Computed values

## Al₅Mo (P6₃22)
DFT-PBE results
unit-cell edge length a: 4.912 angstrom
length of lattice vector c: 8.885 angstrom
density: 4.130 g cm⁻³
average nearest-neighbor distance ⟨d_NN⟩: 2.756 angstrom
min. internuclear distance: 2.752 angstrom
experiment: a = 4.912, c = 8.86 Å (diffraction); Al5Mo (phase not stated): density = 3.981 g/cm³ (X-ray)

## Nb₂SrBaO₆ (Fm-3m), K_Sr defect, sublattice concentration 1/4
DFT-PBE results
unit-cell edge length a: 8.182 angstrom
⟨d⟩ from the doped site to its 12 NNs: 2.945 angstrom
ΔV_atom/V_atom: -0.375 %

## AlB₅N₆ (P31m)
DFT-PBE results
unit-cell edge length a: 4.615 angstrom
length of lattice vector c: 4.326 angstrom

## trigonal elemental selenium (P3₂21), Sb_Se defect, 5.56% Sb doping
PBE+D3(BJ) results
unit-cell edge length a: 4.070 angstrom
length of lattice vector c: 5.150 angstrom
⟨d⟩ from the doped site to its 2 NNs: 2.662 angstrom
ΔV_atom/V_atom: 0.323 %

## Si₂GeSn (R3m), Bi_Sn defect, sublattice concentration 1/7
DFT-PBE results
unit-cell edge length a: 4.121 angstrom
length of lattice vector c: 20.44 angstrom
⟨d⟩ from the doped site to its 4 NNs: 2.718 angstrom
ΔV_atom/V_atom: 0.952 %

## Al₂PtCo (P4/mmm), Cu_Co defect, sublattice concentration 1/8
DFT-PBEsol results
unit-cell edge length a: 2.972 angstrom
length of lattice vector c: 5.846 angstrom
⟨d⟩ from the doped site to its 8 NNs: 2.517 angstrom
ΔV_atom/V_atom: 0.558 %

## Al₂GaAs₃ (P3m1), Mg_Ga defect, sublattice concentration 1/4
DFT-r2SCAN results
unit-cell edge length a: 4.020 angstrom
length of lattice vector c: 9.916 angstrom
⟨d⟩ from the doped site to its 4 NNs: 2.560 angstrom
ΔV_atom/V_atom: 1.295 %

## Sn₂GeSSe₅ (P1)
PBE+D3(BJ) results
unit-cell edge length a: 3.739 angstrom
lattice constant b: 5.953 angstrom
length of lattice vector c: 9.876 angstrom

## CdSe (Cmc21), As substituting for Se, under -0.8% of biaxial strain in the (11-20) plane, 25% As
DFT-PBEsol results
unit-cell edge length a: 4.270 angstrom
lattice constant b: 7.402 angstrom
length of lattice vector c: 6.975 angstrom
⟨d⟩ from the doped site to its 4 NNs: 2.586 angstrom
ΔV_atom/V_atom: -1.498 %

## WNbS₄ (P-6m2), Bi_S defect (next to 3 Nb), sublattice concentration 1/16
PBE+D3(BJ) results
unit-cell edge length a: 3.188 angstrom
length of lattice vector c: 12.61 angstrom
⟨d⟩ from the doped site to its 3 NNs: 3.029 angstrom
ΔV_atom/V_atom: 2.873 %

## Ag3Cu3Sn2 (Pm), Cd substituting for Ag (site 1 of 3), 8.33% Cd
DFT-PBEsol results
unit-cell edge length a: 4.853 angstrom
lattice constant b: 4.434 angstrom
length of lattice vector c: 6.048 angstrom
⟨d⟩ from the doped site to its 12 NNs: 2.935 angstrom
ΔV_atom/V_atom: 0.969 %

## FeInO₃ (R32)
DFT-PBE results
unit-cell edge length a: 5.341 angstrom
length of lattice vector c: 14.27 angstrom

## tetragonal dimanganese arsenide (P4/nmm)
DFT-PBE results
unit-cell edge length a: 3.613 angstrom
length of lattice vector c: 6.320 angstrom
density: 7.438 g cm⁻³
average nearest-neighbor distance ⟨d_NN⟩: 2.441 angstrom
min. internuclear distance: 2.435 angstrom
experiment: a = 3.78, c = 6.25 Å (Cu2Sb type)

## strontium hafnium oxide (Pnma)
DFT-PBEsol results
unit-cell edge length a: 5.760 angstrom
lattice constant b: 8.103 angstrom
length of lattice vector c: 5.725 angstrom
density: 7.809 g cm⁻³
average nearest-neighbor distance ⟨d_NN⟩: 2.156 angstrom
min. internuclear distance: 2.069 angstrom
experiment: a = 4.069 Å (perovskite, pseudocubic one-formula cell, on the paper's own axes), density = 7.6 g/cm³ (orthorhombic perovskite)

## cuprite (red copper oxide)
DFT-PBE results
unit-cell edge length a: 4.299 angstrom
density: 5.983 g cm⁻³
average nearest-neighbor distance ⟨d_NN⟩: 1.861 angstrom
average bond length from Cu to its 2 closest atoms: 1.861 angstrom
experiment: a = 4.27 Å, density = 6.1047 g/cm³ (cuprite, X-ray)

## GaInPAs (R3m), Zn_In defect, 14.3% Zn doping
DFT-PBE results
unit-cell edge length a: 4.107 angstrom
length of lattice vector c: 20.25 angstrom
⟨d⟩ from the doped site to its 4 NNs: 2.419 angstrom
ΔV_atom/V_atom: -1.984 %

## HfSr₂SiO₆ (Fm-3m)
DFT-r2SCAN results
unit-cell edge length a: 7.739 angstrom
density: 6.847 g cm⁻³
average nearest-neighbor distance ⟨d_NN⟩: 2.018 angstrom
min. internuclear distance: 1.806 angstrom

## Mo₂SSe₃ (P3m1), Sb_S defect (site 2 of 2), sublattice concentration 1/6
PBE+D3(BJ) results
unit-cell edge length a: 3.258 angstrom
length of lattice vector c: 25.16 angstrom
⟨d⟩ from the doped site to its 3 NNs: 2.727 angstrom
ΔV_atom/V_atom: 1.016 %

## Nb₄AsP₃ (Pmm2), Zr_Nb defect (site 3 of 4), -2% equibiaxial strain parallel to (001), a {001} plane of the underlying tetragonal lattice, Zr doping level 25%
DFT-PBEsol results
unit-cell edge length a: 3.271 angstrom
lattice constant b: 3.290 angstrom
length of lattice vector c: 11.99 angstrom
⟨d⟩ from the doped site to its 6 NNs: 2.621 angstrom
ΔV_atom/V_atom: 3.324 %

## ZrTa3C4 (P21/m)
DFT-PBE results
unit-cell edge length a: 7.841 angstrom
lattice constant b: 3.199 angstrom
length of lattice vector c: 7.850 angstrom

## Al₅PAs₃Sb (R3m)
DFT-r2SCAN results
unit-cell edge length a: 4.054 angstrom
length of lattice vector c: 49.77 angstrom
density: 3.603 g cm⁻³
average nearest-neighbor distance ⟨d_NN⟩: 2.452 angstrom
min. internuclear distance: 2.377 angstrom

## SnPtS4 (C2/m)
PBE+D3(BJ) results
unit-cell edge length a: 12.45 angstrom
lattice constant b: 3.616 angstrom
length of lattice vector c: 6.257 angstrom
density: 6.000 g cm⁻³
average nearest-neighbor distance ⟨d_NN⟩: 2.429 angstrom
lattice parameter β (conventional cell): 119.7 deg

## Ge₂Si₃ (Cm), In_Si defect (site 3 of 6), sublattice concentration 1/18
DFT-PBEsol results
unit-cell edge length a: 13.07 angstrom
lattice constant b: 3.928 angstrom
length of lattice vector c: 9.632 angstrom
⟨d⟩ from the doped site to its 4 NNs: 2.543 angstrom
ΔV_atom/V_atom: 1.829 %

## CoMn (Pm-3m)
DFT-PBEsol results
unit-cell edge length a: 2.809 angstrom
density: 8.536 g cm⁻³
average nearest-neighbor distance ⟨d_NN⟩: 2.432 angstrom
min. internuclear distance: 2.432 angstrom